DFT results

Task: estimate the vdW-DF-cx result for tetragonal ZrSe2 (space group P42/nmc, #137).
Answer: mean atomic volume 23.9 Å3/atom

Task: estimate the MACE-MPA-0 (machine-learned potential) result for trigonal ScInN2 (space group P3m1, #156) ((0001) in-plane biaxial strain of +1.2%).
Answer: mean atomic volume 15.4 Å3/atom

Task: estimate the revPBE result for tetragonal K4Cd2CS2 (space group P4/mmm, #123) (under an applied pressure of 1.5 GPa).
Answer: mean atomic volume 27.4 Å3/atom

In experiments on unstrained BeO (P63mc), the volume is 6.90 Å³/atom (diffraction).
Task: estimate the DFT (LDA) result for bromellite (BeO) ((0001) in-plane biaxial strain of -0.5%).
Answer: mean atomic volume 6.6 Å3/atom

When Ca3GeO (Pm-3m) is measured, the volume is 21.14 Å³/atom (diffraction).
Q: What does DFT (LDA) give for cubic inverse perovskite Ca3GeO?
A: The mean atomic volume is 19.7 Å3/atom.

In experiments on unstrained Si3N4 (P63/m), the volume is 10.39 Å³/atom (200 K, diffraction).
Task: estimate the GFN1-xTB (tight binding) result for γ-Si3N4 (space group Fd-3m) (+2.4% biaxial strain in the (001) plane).
Answer: mean atomic volume 9.3 Å3/atom

Task: estimate the DFT-PBEsol result for In2GaAsSb2 (space group Imm2).
Answer: mean atomic volume 30.3 Å3/atom

Task: estimate the MACE-MPA-0 (machine-learned potential) result for orthorhombic Fe2CuAl (space group Pmmm, #47).
Answer: mean atomic volume 12.2 Å3/atom

Experimentally, Pd (Fm-3m) at ambient pressure has a volume of 14.75 Å³/atom (diffraction).
Task: estimate the GFN1-xTB (tight binding) result for Pd (space group Fm-3m) (at 3 GPa).
Answer: mean atomic volume 15.5 Å3/atom

Q: What does DFT-PBE give for Sr2RhO2S2 (space group Imm2)?
A: The mean atomic volume is 18.7 Å3/atom.

In the lab, AuAl2 (Fm-3m) at ambient pressure shows a volume of 18.00 Å³/atom (diffraction).
Task: estimate the DFT-PBEsol result for purple plague (AuAl2) (space group Fm-3m) (at 5 GPa).
Answer: mean atomic volume 17.4 Å3/atom

Q: What does PET-OMAD-S (machine-learned potential) give for rhombohedral ZrTa6C7 (space group R-3m, #166) (ε_[0001] = +1%, uniaxial)?
A: The mean atomic volume is 11.2 Å3/atom.

Q: What does DFT-PBEsol give for tetragonal InAlNSb (space group P-4m2, #115)?
A: The mean atomic volume is 20.3 Å3/atom.

Task: estimate the PET-OMAD-S (machine-learned potential) result for orthorhombic TaGeSi (space group Pmc21, #26).
Answer: mean atomic volume 15.8 Å3/atom

Experiment gives CaB6 (Pm-3m) a volume of 10.17 Å³/atom (diffraction).
Q: What does PET-MAD-S 1.6 (machine-learned potential) give for cubic CaB6 (space group Pm-3m, #221)?
A: The mean atomic volume is 10.1 Å3/atom.

In experiments on AuZn (Pm-3m), the volume is 15.58 Å³/atom (diffraction).
Q: What does DFT-PBEsol give for B2 AuZn (space group Pm-3m)?
A: The mean atomic volume is 15.2 Å3/atom.